Computed values

We ran vdW-DF3-opt2 on A15 V3Ge (space group Pm-3n) and found that its local spin moment on V is 0.00 μ_B. When CoS2 (space group Pa-3) is calculated with rev-vdW-DF2, the local spin moment on Co is 0.86 μ_B. In experiments on it, the ordered moment is 0.9 μB (pyrite, for Co, 2 K). When HgCdSBr (space group Cmmm) is calculated with LAK, the atomic volume is 29.8 Å³ per atom. When α-CsCl (space group Pm-3m) is calculated with BLYP (remark: of the electrons alone, at long wavelengths), the refractive index n is 1.61 and the birefringence δ is 0.000. In the lab, CsCl (Pm-3m) shows a refractive index of 1.606 (cubic, single crystal, at 10000 nm, 298 K). When B2 LuPd is calculated with B3LYP, the atomic volume is 21.1 Å³ per atom. As measured, LuPd (Pm-3m) has a volume of 19.91 Å³/atom (diffraction). We ran HSE06 on spinel CdCr2Se4 (space group Fd-3m) and found that its characteristic Debye temperature Θ is 271 K. As measured, it has a Debye temperature of 237 K (polycrystal, calorimetric, low-temperature heat capacity). When Nb5Ga3 (space group I4/mcm) is calculated with BEEF-vdW, with its ensemble's spread, the formation energy is -0.31 eV atom⁻¹. Measurements on it find a formation enthalpy of -212 kJ/mol, or -0.2747 eV/atom (powder, high-temperature direct synthesis calorimetry). When Sb5O7I (space group P21/c) is calculated with HSE06, corrected for spin-orbit coupling, the calculated min. direct gap is 3.49 eV. When it is measured, the optical gap is 3.3 eV (2MC, single crystal, 298 K, optical absorption edge).